Computed values

Cs2K2OCl2 (I4/mmm); HSE; calculated min. direct gap 2.53 eV; calculated band-gap energy (incl. SOC) 2.53 eV
Zr2TaAl (P4/mmm, no. 123); r²SCAN; mean Bader atomic volume of zirconium 16.9 Å3; mean Bader atomic volume of tantalum 24.3 Å3; mean Bader atomic volume of aluminum 21.7 Å3
CaMgB14 (Imma, no. 74); r2SCAN shifted to the HSE06 gap; static refractive index n(0) 2.93; clamped-ion dielectric permittivity ε(∞) 8.56; n(589 nm) 3.14; optical anisotropy Δn in the long-wavelength limit 0.143; Δn at 589 nm 0.183; direct absorption onset at α = 1 μm⁻¹ 2.73 eV
Cu2GeTe2Se (Imm2); r2SCAN+rVV10; average net Bader charge per Cu atom 0.25 e; average net Bader charge per Ge atom 0.59 e; average net Bader charge per Te atom -0.27 e; average net Bader charge per Se atom -0.56 e
Y3Rh9Sn3Si2 (P-62m, no. 189); r²SCAN; B0 167 GPa
CaMo2O5(SeO3)2 (P-1); r2SCAN+rVV10; electron effective mass in a direction tilted 5 degrees from the a axis 3.0 mₑ; electron effective mass at 2° from the normal to the ac plane 28 mₑ; electron effective mass along c 32 mₑ
ZnInAlS4 (I-4); r²SCAN; E_hull 9 meV atom⁻¹; E_coh 3.76 eV atom⁻¹; theoretical density 3.55 g/cm^3
Sr2PdCu4Sb3 (P-4m2); r²SCAN; C11 120 GPa; C12 39.3 GPa; C13 60.0 GPa; C33 119 GPa; C66 22.0 GPa
Mg6IrAu5 (Cmmm, no. 65); r²SCAN (remark: metallic, and in good metals electrons carry most of the heat); bulk-to-shear modulus ratio 3.62; P-wave velocity VP 3.57 km/s; transverse sound velocity 1.60 km/s; average elastic wave velocity vm 1.81 km/s; Debye temperature (ΘD) 210 K; κph,min 0.57 W/m-K
Rb2AgCoO4 (Amm2); r2SCAN+U; shortest Co–O bond length 1.84 angstrom; shortest Ag–O bond length 1.99 angstrom; shortest Rb–O bond length 2.77 angstrom
CsGdS2 (P6_3/mmc, no. 194); r2SCAN+rVV10; atomic volume 29.2 Å³/atom [expt.: volume 29.35 Å³/atom (293 K, diffraction)]
ScTe5 (Cm); r2SCAN+rVV10; mean Bader atomic volume of scandium 12.0 Å3; mean Bader atomic volume of tellurium 33.9 Å3